First-principles data

r2SCAN+rVV10 gives Pb3O4 (Pbam) a calculated band gap of 1.26 eV. In experiments on Pb3O4 (red lead, P42/mbc), the band gap is 2.14 eV.

HISS gives V2N (I4_1/amd) a calculated band gap of 0.00 eV.

PBEsol+DMFT predicts that Zr3TiO8 (I-42m) has a calculated band gap of 4.84 eV.

HSE gives Ca2Au2GaSn3 (Cm) (at 0.5 GPa) a calculated band gap of 0.00 eV.

rev-vdW-DF2 gives CdI2-type HfS2 (uniaxial [0001] strain of -2%) a calculated band gap of 0.81 eV. In the lab, unstrained HfS2 (P-3m1) shows a band gap of 2.02 eV (300 K, transmittance and thermoreflectance).

HSE gives Sr3Li2Zn2As4 (P-3m1) a calculated band gap of 0.80 eV.

DFT-LDA predicts that VTiNbS6 (Cm) (-2.25% uniaxial strain along [010], other dimensions held) has a calculated band gap of 0.00 eV.

GGA-PBEsol predicts that RhSnS (P2_1/c) has a calculated band gap of 0.25 eV.

r2SCAN+rVV10+SOC predicts that CaIn2Sb (P4/mmm) (at 4.5 GPa) has a calculated band gap of 0.00 eV.

HSE gives SrLa2SnO6 (R3) (R3 order with 67% unlike pairs) (remark: doubtful: a label or description may not fit the structure that was computed) a calculated band gap of 5.52 eV.

HSE gives Sc4W3S (Cmmm) a calculated band gap of 0.00 eV.

HSE gives BaBe2ZnB2O6F2 (P-3) (at 4 GPa) a calculated band gap of 7.47 eV.

HSE gives Li2TaBiO6 (R3) (+4.5% shear, axes [0001] and [11-20]) a calculated band gap of 2.89 eV.

MGGAC predicts that La3LuIn4 (P4/mmm) has a calculated band gap of 0.00 eV.

GGA-PBEsol gives InGa3As3Sb (P3m1) (lattice parameters set to InGa3P3Sb values) a calculated band gap of 0.00 eV.

HSEsol gives Ta5VCr2 (I4/mmm) ((110) in-plane biaxial strain of +1.5%) a calculated band gap of 0.00 eV.